First-principles data

1. F2I2O6Sn (No. 4), two-dimensional crystal, 2 layers: HISS calculated minimum direct band gap 5.672 eV [measured: bulk F2I2O6Sn (P21): band gap = 4.08 eV]
2. AlCo2Ge2 (0001) surface (No. 164), 9.4 Å film: PBEsol E_vac − EF 4.7 eV
3. BaCu4P2 (C2/m), (110) surface, 7.6 Å film: HSE06 electronic density of states near the Fermi level (within about 0.2 eV) 0.217 states/eV per atom
4. NiPd2 (100) surface (No. 139), 4.1 Å film: PBEsol E_vac − EF 4.8 eV
5. WTi2VO8 (Cmmm), neutral W-on-Ti antisite, 24-atom cell: r2SCAN (remark: not the ground state) average outward breathing displacement of the defect's nearest neighbours -0.004 Å, maximum change in position of a host atom 0.067 Å
6. CoIr2MoSi3Ti2 (No. 38): PET-OMat-S (machine-learned potential) polycrystalline transverse sound velocity 3.132 km/s, θD from the mean sound velocity 432.8 K
7. Hf2NiGe2 (C2/m): r2SCAN calculated bandgap 0.0 eV
8. IrPd2Zn5 (100) surface (No. 139), 9.7 Å film: SCAN+rVV10 E_vac − EF 4.8 eV
9. NbSe4 (No. 124): HSE06 (remark: doubtful: it includes the strain energy of another functional's geometry) formation enthalpy -0.6 eV per atom
10. Al5CoCr (No. 123), neutral aluminum vacancy (11-fold site), 28-atom cell, from the pure elements: r2SCAN (remark: doubtful: it includes the strain energy of another functional's geometry) E_f 2.2 eV
11. Ge4O9Sn (No. 5), neutral interstitial germanium, 28-atom cell: HSE06 calculated widest gap in the density of states around EF 1.516 eV, calculated E_LUMO − E_HOMO 1.427 eV
12. MoIr2 (I41/amd), (001) surface, 17.3 Å film: r2SCAN electronic density of states near the Fermi level (within about 0.2 eV) 0.704 states/eV per atom
13. Cd4HgS4Te (010) surface (No. 8), 4.2 Å film: HISS calculated minimum direct band gap 3.147 eV
14. In4MgMnSe8 (No. 160): SCAN+rVV10 electronic density of states near the Fermi level (within about 0.4 eV) 0.102 states/eV per atom, spin polarization near the Fermi level 88.04 %, maximum local spin moment 4.342 μB
15. LiUO3 (R3c): PBEsol a-axis length 5.412 Å, unit-cell parameter c 14.88 Å, calculated density 7.735 g/cm^3, nearest-neighbor distance averaged over all atoms 2.000 Å, minimum interatomic distance 1.964 Å
16. Cs2PdS2 (Immm): GW (G0W0@r2SCAN) calculated widest gap in the density of states around EF 2.426 eV, calculated E_LUMO − E_HOMO 2.426 eV